Simulation summary

| Crystal | Symmetry | Case | Method | Result | expt. |
|---|---|---|---|---|---|
| ZrNiAl2 | Cmcm | (131) slab, nonmagnetic calculation | r2SCAN+rVV10 | surface energy σ 2.23 J/m2 | - |
| HfTaO3N | P2_1 | - | HSE06, of the electrons alone, at long wavelengths | optical anisotropy Δn 0.106; n 2.345 | - |
| KNaTaWO6 | R3m | - | DFT-r2SCAN | bulk modulus B 219 GPa | - |
| YAs | P-6m2 | - | Boltzmann transport in two models of scattering (r2SCAN's bands fitted to HSE06's, with spin-orbit coupling) | dual-sign Seebeck coefficient at 600 K 5 μV/K | - |
| Mg2CdCl6 | P-31m | temperature: 300 | r2SCAN+rVV10 | maximum directional lattice thermal conductivity at 300 K from the Boltzmann transport equation with r2SCAN 3.40 W m-1 K-1; isotope-pure κph at T = 300 K, averaged over directions (BTE, r2SCAN) 2.57 W m-1 K-1; four-phonon contribution to the total scattering rate of heat-carrying phonons at 300 K (BTE, r2SCAN) 7.2 %; phonon mean free path at which the normalized cumulative κL reaches 0.5 (BTE with r2SCAN, T = 300 K) 24.8 nm; lattice thermal conductivity κa at 300 K from r2SCAN BTE calculations 3.40 W m-1 K-1; lattice contribution to the thermal conductivity along b at 300 K (Boltzmann transport, r2SCAN meta-GGA) 3.40 W m-1 K-1 | - |
| Nb2Zn3Ga3 | Fmmm | - | DFT-r2SCAN | bulk modulus B 139 GPa | - |
| Zn7BeTe8 | F-43m | - | r2SCAN+rVV10 | calculated band gap 2.07 eV | - |
| PbTiWO6 | P2_1/c | - | DFT-r2SCAN | bulk modulus B 116 GPa | - |
| Pb3Y2Si3O12 | P63/m | element: Pb | r2SCAN, harmonic | min ω_opt(Γ) (r2SCAN, < 0 if imaginary) 50 cm^-1; highest Γ-point phonon frequency without LO-TO splitting (r2SCAN) 1046 cm^-1; DFT (r2SCAN) frequency of the lowest-lying period-doubling lattice mode (imaginary taken as negative) 34 cm^-1; largest-magnitude imaginary frequency in the r2SCAN phonon spectrum (shown as negative, 0 if none) 0 cm^-1; max. phonon freq. (r2SCAN) 1046 cm^-1; r2SCAN phonon frequency averaged over all modes 392 cm^-1 | - |
| (Se6)(Te3Se3) | R3 | (12-32) surface | r2SCAN+rVV10 | surface energy σ 0.24 J/m2 | - |
| ScAlCO | P-3m1 | - | r2SCAN+rVV10 | atomic volume 11.6 Å³/atom | ScAlCO (R-3m): volume = 11.55 Å³/atom (293 K, diffraction) |
| Zr3B4S | P63/mmc | - | DFT-r2SCAN | bulk modulus B 211 GPa | - |